Calculated properties

[r2SCAN with HSE06 band edges] orthorhombic perovskite BaO3Ti, Ba self-interstitial, in the growth limit that most favours this defect (remark: By its imaginary polar vibration the perfect crystal would distort at 0 K, and these numbers are for the undistorted form): formation energy with Fermi level in mid gap = 5.72 eV
[r2SCAN with spin–orbit coupling] rhombohedral Co9LaTa2 [R-3m, No. 166]: orbital moments (spins along c, La) = -0.025 μB, orbital moments (spins along c, Ta) = 0.001 μB, orbital moments (spins along a, La) = -0.025 μB
[r²SCAN] Mn2ZnGa [Pmmn]: electrons per atom (filled shells, Ga 4p) = 3.1, band centre from the Fermi level (filled shells, Ga 4p) = -3.53 eV
[r²SCAN] orthorhombic CuOsZr3 [Cmcm, No. 63], Os-189 Mossbauer data: quadrupole coupling (Os) = -3.89 mm/s, field gradient Vzz (Os) = -5.47 ×10²¹ V/m², field gradient's asymmetry (Os) = 0.70
[r2SCAN with HSE06 band edges] monoclinic AgGeO5Sb [C2/c, No. 15], substitutional Al impurity at the Ge site, in the growth limit that most favours this defect (remark: further charges may be stable): formation energy with Fermi level at valence band top (charge 0) = 1.27 eV, formation energy with Fermi level at valence band top (charge -1) = 2.37 eV
[r2SCAN+U] Y3Fe2Al3O12 [Ia-3d], at 300 K: lattice thermal conductivity in 100 nm grains = 3.8 W/(m K), isochoric heat capacity = 2.66 MJ/(m³ K), heat capacity weighted anharmonic linewidth percent of frequency = 1.6, cubic forces at classical thermal displacements percent of harmonic = 14
[r²SCAN] Li3Mg2IrO6 [C2/m]: field gradient Vzz (Ir) = 23.1 ×10²¹ V/m², field gradient's asymmetry (Ir) = 0.01
[G0W0@r2SCAN] m-LaO4V, geometry: r2SCAN: computed band gap = 5.49 eV; vs lab value: band gap 3.5 eV (monoclinic monazite, powder)
[r²SCAN] monoclinic Cs2Ni2S4U [C2/m, No. 12]: band centre from the Fermi level (filled shells, U 5f) = -0.92 eV, electrons per atom (filled shells, S 3p) = 4.8, band centre from the Fermi level (filled shells, S 3p) = -4.00 eV
[r²SCAN] tetragonal NbSn2Ta5 [P-4m2, No. 115]: lowest plasmon = 18.71 eV, width of hyperbolic range = 0.00 eV
[r2SCAN with spin–orbit coupling] rhombohedral CoCu2S8Ti3 [R-3m, No. 166]: magnetic anisotropy constant = -0.086 MJ/m³, magnetic anisotropy energy = -0.13 meV per magnetic atom
[r²SCAN] monoclinic Ca2Pt2Sr3 [C2/c, No. 15]: field gradient Vzz (Pt) = -7.05 ×10²¹ V/m², field gradient's asymmetry (Pt) = 1